DFT results

| compound | space group | system | method | remark | highest Γ-point phonon frequency [cm⁻¹] | measured |
|---|---|---|---|---|---|---|
| SnSe2 | P-3m1 | on the lattice of PtSe2 | PBE+D3(BJ) | without LO-TO splitting | 240 | - |
| Ni2CoPd | P-6m2 | - | SevenNet-0 (machine-learned potential) | without LO-TO splitting | 297 | - |
| PtNi2 | I4/mmm | - | EAM (force field) | without LO-TO splitting | 275 | - |
| BiPbGeTaO6 | F-43m | - | PET-OMat-S (machine-learned potential) | without LO-TO splitting | 799 | - |
| Al2AsSb | P3m1 | +4.5% strain applied along the [1-100] axis | GGA-PBE | without LO-TO splitting | 339 | - |
| In3GaSe3S | P3m1 | - | PBE+D3(BJ) | without LO-TO splitting | 272 | - |
| MgHgO2 | P3m1 | - | r²SCAN+D4 | without LO-TO splitting | 601 | - |
| Mn15Co | Pm-3m | - | PET-OMat-S (machine-learned potential) | without LO-TO splitting | 275 | - |
| PdAg3 | I4/mmm | +3% strain applied along the [001] axis | GGA-PBE | without LO-TO splitting | 167 | - |
| Al4As3P | P-43m | - | r²SCAN | without LO-TO splitting | 401 | - |
| IrCu2 | P-3m1 | - | GGA-PBE | without LO-TO splitting | 238 | - |
| HfSnO4 | Cmmm | - | LDA | without LO-TO splitting | 775 | - |
| W3GeSi5 | Cm | - | PET-OMAD-S (machine-learned potential) | without LO-TO splitting | 411 | - |
| beta-Si3N4 | P63/m | - | GGA-PBEsol | without LO-TO splitting | 1040 | highest zone-centre phonon = 1047 cm⁻¹ (Raman) |
| Sc2InN3 | Immm | - | GGA-PBE | without LO-TO splitting | 532 | - |
| Nb2AsP | Imm2 | - | MACE-MPA-0 (machine-learned potential) | without LO-TO splitting | 290 | - |
| Sc5InN6 | C2/m | - | GGA-PBEsol | without LO-TO splitting | 620 | - |
| TaW5N6 | C2/m | - | MACE-MPA-0 (machine-learned potential) | without LO-TO splitting | 577 | - |
| In2Ga2AlSb5 | R3m | - | PET-OMat-S (machine-learned potential) | without LO-TO splitting | 302 | - |
| HfTi3Si8 | C222 | - | PET-MAD-S 1.6 (machine-learned potential) | without LO-TO splitting | 410 | - |
| SnGe | P63mc | +2.4% strain applied along the [0001] axis | MACE-MPA-0 (machine-learned potential) | without LO-TO splitting | 190 | - |
| ScInC3N6 | R3c | - | MACE-MPA-0 (machine-learned potential) | without LO-TO splitting | 2295 | - |
| Cd3In | Pm-3m | - | rev-vdW-DF2 | without LO-TO splitting | 122 | - |
| BiNbAs2I2 | Imm2 | - | PET-OMAD-S (machine-learned potential) | without LO-TO splitting | 252 | - |
| wurtzite ZnO | P63mc | -1% uniaxial strain along [1-100] | LDA | without LO-TO splitting | 556 | unstrained ZnO (P63mc): highest zone-centre phonon = 551.7 cm⁻¹ (single crystal, 10 K, inelastic neutron scattering) |
| InGa4N5 | I-4 | - | GGA-PBEsol | without LO-TO splitting | 648 | - |
| wurtzite CdSe | - | (11-20) biaxial strain, ε = +1.6% | bond-order (force field) | without LO-TO splitting | 222 | - |
| WMoSe4 | P-6m2 | (0001) biaxial strain, ε = -0.8% | rev-vdW-DF2 | without LO-TO splitting | 345 | - |
| Pt2BeGe | Fm-3m | - | GGA-PBEsol | without LO-TO splitting | 254 | - |
| WZ InP | - | - | GGA-PBEsol | without LO-TO splitting | 326 | InP (zinc blende, F-43m): highest zone-centre phonon = 302 cm⁻¹ (confocal micro-Raman) |
| PtAgCuCo | Pmmm | - | PET-OMat-S (machine-learned potential) | without LO-TO splitting | 212 | - |
| SiGe | Pmma | (010) biaxial strain, ε = -2% | AM05 | without LO-TO splitting | 502 | Si0.5Ge0.5 (diamond-type random alloy, Fd-3m): highest zone-centre phonon = 490 cm⁻¹ (film, 300 K, Raman scattering) |